YNiSb in F-43m, cubic was studied in GW (G₀W₀@PBE), where its calculated band-gap energy equals 0.88 eV.
YIr in P6₃/mmc, hexagonal was studied in r2SCAN, where its E_form equals -0.84 eV per atom. Measurements on YIr (Pm-3m) find a formation enthalpy of -132 kJ/mol, or -0.683 eV/atom (powder, direct synthesis calorimetry at 1473 K).
Within rev-vdW-DF2, SrCuTeF in P4/nmm, tetragonal (-1.2% [100] uniaxial strain) is found to have a strain energy per atom of 0.354 meV atom⁻¹ and a uniaxial stress (tension positive) of -0.805 GPa.
Hf₂ZrRh in P4/mmm, tetragonal was studied in HSE06, where its electronic density of states near the Fermi level (within about 0.2 eV) equals 0.692 states/eV per atom and its mean Fermi velocity ⟨v_F⟩ equals 4.231 10⁵ m/s.